Calculated properties

DFT (PBEsol) gives monoclinic Li2CdSiO4 (space group No. 12) (+2.4% biaxial strain in (001), no Poisson relaxation) a calculated lowest direct bandgap of 2.499 eV. DFT (PBEsol) predicts that paraelectric LN (external pressure of 3 GPa) has a relative volume change of -1.861 %. DFT-LDA gives rhombohedral Bi2Sb2S3Te3 (space group No. 160) ((001) plane strained biaxially by +1%) a ΔE vs. the undeformed cell of 1.563 meV per atom and a mean in-plane normal stress in the tension-positive convention of 0.896 GPa. PET-OMAD-S (machine-learned potential) gives a sheet of Ga2SeS a mean in-plane stiffness (2D Young's modulus) of 70.70 N/m. DFT (PBEsol) predicts that trigonal Li2SnN2 (space group No. 164) (+1.5% uniaxial deformation along [0001]) has an atomic volume of 10.1 Å³ per atom. DFT (PBEsol) gives monoclinic Cd3SSeTe (space group No. 8) (Cm-type order, 57% pairs of dissimilar atoms) a calculated bandgap of 0.42 eV. PBE+U gives orthorhombic Ag2CdVF7 (space group No. 74) a cell length a of 7.868 Å, a cell parameter along the b axis of 11.02 Å and a unit-cell edge length c of 7.922 Å. DFT (PBE) gives 8H-silicon carbide (-1% uniaxial deformation along [1-100]) an atomic volume of 10.4 Å³ per atom. Measurements on unstrained SiC (8-layer polytype, P63mc) find a volume of 10.34 Å³/atom (diffraction). DFT-LDA predicts that tetragonal Cs2Ag2TiS4 (space group No. 132) has a CBM effective mass of 0.75 mₑ. DFT (PBEsol) predicts that monoclinic CrMnO4 (space group No. 11) (+1.6% uniaxial deformation along [001]) has a net magnetization of 0.83 μB per atom. Measurements on unstrained Mn0.5Cr0.5O2 (alloy, orthorhombically distorted rutile, CaCl2 type, Pnnm) find a saturation moment per atom of 0.107 μB. DFT (PBE) gives orthorhombic HfVGa4 (space group No. 47) an atomic volume of 16.7 Å³ per atom. DFT (PBE) gives orthorhombic ordered PbS0.25Se0.75 (space group No. 74) (remark: doubtful: it includes the strain energy of another functional's geometry) a formation energy from the elements of -0.55 eV/atom. r2SCAN+rVV10 gives orthorhombic AlBP2 (space group No. 35) (remark: doubtful: it includes the strain energy of another functional's geometry) a formation energy from the elements of 0.10 eV/atom. PBE+U gives PbVBO4 (space group Cmce) a cell length a of 11.20 Å, a cell parameter along the b axis of 9.586 Å and a unit-cell edge length c of 6.392 Å. PBE+D3 gives tetragonal ordered Sn0.5Ge0.25Si0.25 (space group No. 115) (remark: doubtful: the k-mesh, or the interpolation on it, may be too coarse; without LO-TO splitting) a highest Γ-point phonon frequency of 315 cm^-1. LAK gives MnSe (space group R-3m) (at 2 GPa) a net magnetization of 0.00 μB per atom. PET-OMat-S (machine-learned potential) gives trigonal Rb2CuAsCl6 (space group No. 164) a formation energy from the elements of -1.30 eV/atom. PBE0 gives Sc3InAl2N6 (space group P4mm) (+0.8% biaxial strain in the (001) plane) a calculated lowest direct bandgap of 2.252 eV. DFT (PBE) gives Zn2SSe (space group P3m1) (+1.5% biaxial strain in the (0001) plane) a min. optical phonon freq. at Γ (imag. as negative) of 62.88 cm^-1, a mean clamped-ion dielectric constant of 6.530 and a static refractive index n(0) averaged over directions of 2.555. SevenNet-l3i5 (machine-learned potential) gives Pb2MgS2Se (space group P-3m1) (+1% biaxial strain in the (0001) plane) an atomic volume of 25.1 Å³ per atom. r2SCAN+D3(BJ) predicts that magnesia (MgO) has a polycrystalline Poisson's ratio ν (Hill average) of 0.179, a polycrystalline longitudinal sound velocity of 10.01 km/s, a polycrystalline transverse sound velocity of 6.258 km/s and a θ_D from elastic constants of 983.4 K. In the lab, it shows a Poisson's ratio of 0.18 (298 K), a longitudinal speed of sound of 9.708 km/s (rock salt, 298 K, Hill average of single-crystal elastic constants, ultrasonic pulse), a transverse speed of sound of 6.05 km/s (298 K) and a Debye temperature of 946 K (calorimetric, low-temperature limit). DFT (r2SCAN) gives hexagonal LaIr3Si2 (space group No. 191) ((0001) plane strained biaxially by -1%) an atomic volume of 16.6 Å³ per atom. PBE+D3(BJ) gives hexagonal ordered Ge1.5Si1.5N4 (space group No. 174) (ε = +3% along [0001], all other strain components zero) a CBM effective mass of 0.39 mₑ. HSE06@PBE predicts that rhombohedral silver hydrogen fluoride (AgHF2) (space group No. 166) (at the lattice parameters of NaHF2) has a calculated lowest direct bandgap of 3.285 eV. DFT (r2SCAN) predicts that cubic CaIn (space group No. 221) has a polycrystalline Poisson's ratio ν (Hill average) of 0.240, a polycrystalline longitudinal sound velocity of 3.949 km/s, a polycrystalline transverse sound velocity of 2.311 km/s and a θ_D from elastic constants of 250.0 K. PBE+D3(BJ) predicts that orthorhombic CdHgPCl (space group No. 25) (+2.4% biaxial strain in (010), no Poisson relaxation) (remark: doubtful) has a harmonic mean of the directional hole effective masses of 0.498 mₑ. DFT (r2SCAN) gives Ta2O5 (space group Pmm2) a CBM effective mass of 0.59 mₑ. DFT (PBE) gives V2CoP2 (space group Pnnm) a cell length a of 7.280 Å, a cell parameter along the b axis of 10.42 Å and a unit-cell edge length c of 3.267 Å. RPBE gives InGaS2 (space group P4/mmm) a min. optical phonon freq. at Γ (imag. as negative) of 62.26 cm^-1. DFT (PBEsol) gives Pb2ZnSe3 (space group P-3m1) (on the lattice of Pb2CdSe3) (remark: doubtful: the gap is so narrow that the bands may be crossed or inverted) a calculated lowest direct bandgap of 0.209 eV. DFT (PBE) predicts that B1 zinc(II) oxide has a formation energy from the elements of -1.29 eV/atom. Experiment gives ZnO (wurtzite, P63mc) a formation enthalpy of -350 kJ/mol (300 K). DFT (r2SCAN) gives Rb4Cd3MnF12 (space group R-3m) a net magnetization of 0.25 μB per atom.